Simulation summary

DFT (PBE) gives KAu$_4$In$_2$ (I4/mcm, tetragonal) an atomic volume of 23.9 Å³/atom. In the lab, it shows a volume of 22.45 Å³/atom (293 K, diffraction).
HSE06 hybrid DFT predicts that CaAl$_2$F$_8$ (C222, orthorhombic) has an atomic volume of 15.1 Å³/atom.
HSEsol predicts that CsLiHgCl$_4$ (I$\bar{4}$, tetragonal) has a calculated E$_g$^dir of 4.69 eV, a crystallographic density D$_x$ of 3.44 g/cc and a decomposition energy (negative if stable) of 20 meV/atom.
r2SCAN meta-GGA predicts that NaLu2HF6 (Cm) has a crystallographic density D$_x$ of 6.95 g/cc, a decomposition energy (negative if stable) of 95 meV/atom and a cohesion energy of 5.27 eV per atom.